First-principles data

rocksalt zinc oxide, pressurized to 12 GPa by GGA-PBEsol => unit cell dimension a 4.195 angstrom, crystal density 7.324 g cm⁻³, mean NN distance 2.097 angstrom, shortest center-to-vertex distance in the O coordination polyhedron 2.097 angstrom, distance from oxygen to the furthest atom in its first coordination sphere 2.097 angstrom, relative volume change -5.469 % [measured: ZnO (rock salt, Fm-3m) at ambient pressure: density 6.91 g/cm³; ZnO (rocksalt, Fm-3m): a = 4.275 Å (high-pressure phase, X-ray diffraction)]
SnKAs (P6_3mc) by GGA-PBEsol => unit cell dimension a 4.107 angstrom, c-axis lattice parameter 12.72 angstrom, crystal density 4.160 g cm⁻³, mean NN distance 2.903 angstrom [measured: a = 4.102, c = 12.816 Å (diffraction)]
hexagonal zinc sulfide by GGA-PBEsol => unit cell dimension a 3.781 angstrom, c-axis lattice parameter 6.206 angstrom, crystal density 4.212 g cm⁻³, mean NN distance 2.318 angstrom, shortest center-to-vertex distance in the Zn coordination polyhedron 2.318 angstrom, distance from zinc to the furthest atom in its first coordination sphere 2.322 angstrom [measured: a = 3.823, c = 6.256 Å (wurtzite), density 4.09 g/cm³ (wurtzite 2H, X-ray density)]
sodium indate (R-3m), uniaxial [0001] strain of -0.75% by GGA-PBEsol => unit cell dimension a 3.243 angstrom, c-axis lattice parameter 16.27 angstrom, crystal density 5.709 g cm⁻³, mean NN distance 2.260 angstrom, shortest center-to-vertex distance in the In coordination polyhedron 2.203 angstrom, distance from indium to the furthest atom in its first coordination sphere 2.203 angstrom [measured: unstrained NaInO2 (CsCl2I type, R-3m): a = 3.235, c = 16.35 Å]
rhombohedral aluminum carbide (R-3m), pressurized to 8 GPa by GGA-PBEsol => unit cell dimension a 3.291 angstrom, c-axis lattice parameter 24.60 angstrom, crystal density 3.108 g cm⁻³, mean NN distance 1.938 angstrom, shortest center-to-vertex distance in the C coordination polyhedron 1.893 angstrom, distance from carbon to the furthest atom in its first coordination sphere 2.137 angstrom [measured: Al4C3 (D7_1 type, R-3m) at ambient pressure: a = 3.33, c = 24.98 Å; Al4C3 (hexagonal, R-3m) at ambient pressure: density 2.95 g/cm³ (298 K)]
copper by GGA-PBEsol => unit cell dimension a 3.568 angstrom, crystal density 9.290 g cm⁻³, mean NN distance 2.523 angstrom, mean interatomic distance between copper and its 12 nearest neighbouring atoms 2.523 angstrom [measured: a = 3.615 Å (fcc), density 8.89 g/cm³ (fcc, 293 K)]
KF (Fm-3m) by GGA-PBEsol => unit cell dimension a 5.300 angstrom, crystal density 2.592 g cm⁻³, mean NN distance 2.650 angstrom, shortest center-to-vertex distance in the F coordination polyhedron 2.650 angstrom, distance from fluorine to the furthest atom in its first coordination sphere 2.650 angstrom [measured: a = 5.3 Å, density 2.48 g/cm³ (NaCl type, 293 K)]
Hf2TaC2N (P-3m1) by GGA-PBEsol => unit cell dimension a 3.197 angstrom, c-axis lattice parameter 7.788 angstrom, crystal density 13.87 g cm⁻³, mean NN distance 2.248 angstrom
MoHfSi (P3m1) by GGA-PBEsol => unit cell dimension a 3.291 angstrom, c-axis lattice parameter 5.538 angstrom, crystal density 9.668 g cm⁻³, mean NN distance 2.527 angstrom
Li6BiSb (P4/mmm), 1 + 1 superlattice by r²SCAN (remark: doubtful) => unit cell dimension a 4.662 angstrom
NiCaH3 (Pm-3m) by GGA-PBEsol => unit cell dimension a 3.478 angstrom, crystal density 4.019 g cm⁻³, mean NN distance 1.883 angstrom [measured: a = 3.553 Å (powder XRD)]
cubic ceria, pressurized to 5 GPa by GGA-PBEsol => unit cell dimension a 5.354 angstrom, crystal density 7.449 g cm⁻³, mean NN distance 2.318 angstrom, shortest center-to-vertex distance in the O coordination polyhedron 2.318 angstrom, distance from oxygen to the furthest atom in its first coordination sphere 2.318 angstrom, relative volume change -2.417 % [measured: CeO2 (fluorite, Fm-3m) at ambient pressure: a = 5.411 Å (powder, after six TPR/OSC redox cycles, XRD), density 7.215 g/cm³ (crystal density)]